## ordered CsRhSe0.5S1.5 (Cm)
PBEsol results
volume: 22.3 Å³/atom

## ordered Rb0.8K0.2F (I4/m)
rev-vdW-DF2 results
remark: doubtful: it includes the strain energy of another functional's geometry
energy of formation: -2.78 eV/atom

## Cd6SrBa2N6 (P-31m)
r2SCAN results
volume: 17.6 Å³/atom

## titanium (P6/mmm), (10-11) face, thickness t = 11.4 Å
HSE06 results
theoretical band gap: 0.00 eV
expt.: bulk Ti (P63/mmc): band gap 0 eV (a metal, no gap)

## Na2KPO3S (Cm), neutral sulfur vacancy (VS), 32-atom supercell
r²SCAN+rVV10 results
theoretical widest gap near the Fermi level: 2.898 eV
theoretical gap between filled and empty levels: 2.898 eV

## aluminium trichloride (R-3), sheet, thickness of 2 layers
rVV10 results
ionization energy: 8.01 eV

## NiNb2Ge2 (C2/m), (100) face, thickness t = 4.3 Å
HSE06 results
work function: 4.26 eV

## VNi2Ga (P4/mmm)
PET-OMat-S (machine-learned potential) results
volume: 12.1 Å³/atom
expt.: VNi2Ga (Fm-3m): volume 12.23 Å³/atom (diffraction)

## ZnCa2O3 (Cmc21)
PBEsol results
volume: 14.5 Å³/atom

## Cs2N3Br (P4/mbm), (100) surface, 12.5 Å film
PBEsol results
surface energy: 0.16 J/m2

## Cu5Pd6V (Cmmm), (010) face, thickness t = 17.5 Å
HSE12s results
theoretical band gap: 0.00 eV

## PtPd8Fe2 (C2/m)
r2SCAN results
volume: 14.6 Å³/atom

## AlHf3N (Cmcm), magnesium on the hafnium site (MgHf) (15-fold site), sublattice concentration 1/18
r²SCAN+D3(BJ)-ATM results
substitution energy: 1.69 eV

## ordered InAs0.2Sb0.8 (Cm), (010) face, thickness t = 6.8 Å
r2SCAN results
mean distance to the nearest neighbour: 2.756 Å
distance between the film's outermost nuclei: 5.196 Å
shortest distance between two atoms: 2.623 Å

## yttrium sesquioxide (R-3c)
LDA results
remark: doubtful: it includes the strain energy of another functional's geometry
energy of formation: -3.91 eV/atom
expt.: Y2O3 (cubic, Ia-3): formation enthalpy -1905 kJ/mol (298 K)

## MoWC (P-3m1)
HSE06 results
theoretical band gap: 0.00 eV